Calculated properties

We ran PBE on PbSi$_{3}$C$_{2}$Ge$_{2}$ (space group Cmm2, no. 35) (uniaxial strain ε = -3% along [001]) and found that its average volume per atom is 17 Å3/atom.

When Ga$_{4}$TeSe$_{2}$S (space group P3m1, no. 156) is calculated with PET-MAD-S 1.6+D3(BJ) (machine-learned potential), the average volume per atom is 25 Å3/atom.

When GaSbO$_{4}$ (space group P3$_{1}$21, no. 152) is calculated with LDA, the average volume per atom is 14 Å3/atom.

Measurements on AlAs (F-43m) find a volume of 22.67 Å³/atom (diffraction). When AlAs is calculated with WC, the average volume per atom is 23 Å3/atom.

We ran PBEsol on AuCuSn$_{8}$ (space group C222, no. 21) and found that its average volume per atom is 24 Å3/atom.

Experimentally, unstrained LiCrS2 (P-3m1) has a volume of 15.57 Å³/atom (diffraction). When LiCrS$_{2}$ (space group C2/m, no. 12) (under biaxial strain of +1.6% in the (001) plane) is calculated with MACE-MPA-0 (machine-learned potential), the average volume per atom is 16 Å3/atom.

We ran LDA on Sr$_{3}$CdIrO$_{6}$ (space group R$\bar{3}$c, no. 167) (under biaxial strain of +0.8% in the (0001) plane) and found that its average volume per atom is 14 Å3/atom.

When GaB5N3P3 (space group Amm2) (at 1 GPa) is calculated with GFN1-xTB (tight binding), the average volume per atom is 13 Å3/atom.

When Cd$_{2}$AsI (space group R3m, no. 160) is calculated with r2SCAN+D3(BJ), the average volume per atom is 33 Å3/atom.

When EuSnN$_{2}$ (space group P3m1, no. 156) is calculated with PET-OMat-S (machine-learned potential), the average volume per atom is 18 Å3/atom.

We ran PBEsol on MgGeN$_{2}$ (space group R$\bar{3}$m, no. 166) (under biaxial strain of -1% in the (0001) plane) and found that its average volume per atom is 9 Å3/atom.

We ran rev-vdW-DF2 on CdSn5S6 (space group Cmm2) and found that its average volume per atom is 25 Å3/atom.

We ran PET-MAD-S 1.6 (machine-learned potential) on Ga$_{3}$Al$_{2}$As$_{2}$Sb$_{3}$ (space group Imm2, no. 44) and found that its average volume per atom is 27 Å3/atom.

When ErNi2Al3 (space group P6/mmm) is calculated with PBE, the average volume per atom is 16 Å3/atom.

We ran PBE on RuIrGeSi (space group P4mm, no. 99) and found that its average volume per atom is 14 Å3/atom.

When Mo$_{2}$S$_{3}$Te (space group Imm2, no. 44) (at a pressure of 4 GPa) is calculated with PBE+D3(BJ), the average volume per atom is 18 Å3/atom.